Computed values

At the DD-r2SCANH level, C24F16N2 (space group #14) shows a calculated smallest direct gap of 3.757 eV.
At the hybrid DFT (HSE06) level, Ca3Zn2CdS3Se3 (space group #8) shows a calculated smallest direct gap of 2.544 eV.
At the HISS level, K3Rb3H4Cl2 (space group C2) shows a calculated smallest direct gap of 5.209 eV, a shear modulus (Hill average) of 9.18 GPa, a Young's modulus (Hill average) of 22.64 GPa, a Poisson's ratio (Hill average) of 0.233, a longitudinal speed of sound in a polycrystal of 3.466 km/s and a transverse speed of sound in a polycrystal of 2.044 km/s.
According to DFT (r2SCAN), Ca2GeAs2 (space group #36) has a calculated smallest direct gap of 0.710 eV.
According to DFT (LDA), Hf2N2Se (space group #194) (ε_biax = +1.6% in the (0001) plane, all other strains zero) has a calculated smallest direct gap of 1.629 eV.
According to PBEsol+SOC, LiSbO3 (lithium antimonate) (space group #167) has a calculated smallest direct gap of 2.184 eV.
At the AK13 level, AlAsO4 (aluminium arsenate) (space group #63) (at the lattice parameters of AlNbO4) shows a calculated smallest direct gap of 3.199 eV.
According to evGW0@r2SCAN, ScIn3C3 (space group P63/mmc) has a calculated smallest direct gap of 0.882 eV.
At the r2SCANh level, SrCaMg4Al4N8 (space group #1) (under biaxial strain of +0.75% in the (001) plane) shows a calculated smallest direct gap of 3.718 eV.
According to hybrid DFT (HSE06), Cd4OS3 (space group #31) (+3% strain along the [100] axis, no transverse cell relaxation) has a calculated smallest direct gap of 1.762 eV and a uniaxial stress, positive in tension of 2.762 GPa.
According to B3PW91, BaBiCuTe3 (space group Cmcm) has a calculated smallest direct gap of 2.002 eV and a median energy of the optical transitions of 4.216 eV.
At the r2SCAN+D3(BJ) level, C16H12N8Se2 (space group P-1) shows a calculated smallest direct gap of 2.110 eV.
According to B3LYP, monoclinic copper germanium sulfide (space group #9) (under biaxial strain of -3% in the (100) plane) has a calculated smallest direct gap of 1.863 eV. Measurements on unstrained Cu2GeS3 (Cc) find a band gap of 1.59 eV (exciton photoluminescence).
At the hybrid DFT (HSE06) level, wurtzite GaAs (space group P63mc) (+5.4% shear strain between [0001] and [1-100]) shows a calculated smallest direct gap of 1.204 eV, a median energy of the optical transitions of 4.723 eV, an energy relative to the unstrained cell of 8.103 meV/atom and a shear stress of 2.095 GPa. In the lab, unstrained GaAs (sphalerite, F-43m) shows a band gap of 1.42 eV (298 K).
At the DD-PBE0 level, C5H16N2O10P2 (space group #2) shows a calculated smallest direct gap of 7.650 eV.
According to HSE06@PBE, the potassium lithium tin bromide KLiSn4Br10 (space group #97) (at the lattice parameters of KLiSn4I10) has a calculated smallest direct gap of 3.384 eV.